hexagonal La₂O₃, H_O defect (4-fold site), site fraction 1/27
functional: HSE06
theoretical maximum gap around the Fermi energy: 4.762 eV
highest spin moment of any atom: 0.043 μ_B
measured: undoped La2O3 (P-3m1): band gap = 5.4 eV (single crystal, optical absorption edge)

Ca₃SnSe₄ (Pm-3m)
functional: PBEsol
G_Hill: 31.39 GPa
isotropic Young's modulus in the Voigt–Reuss–Hill (VRH) scheme: 78.79 GPa
highest zone-center phonon frequency of the computed cell: 191.3 cm^-1
VRH Poisson's ratio: 0.255
longitudinal acoustic velocity (polycrystalline average): 4.612 km/s
vt (polycrystal): 2.645 km/s

Nb₂Sn₃S₁₀ (C2/m)
functional: vdW-DF-cx
remark: doubtful: it includes the strain energy of another functional's geometry
E_form: -0.7 eV per atom

ordered In₀.₅Ga₀.₅P₀.₂₅As₀.₇₅ (C2), Ge_As defect (site 1 of 2), site fraction 1/12
functional: HSE06
substitution energy E_sub: 1.8 eV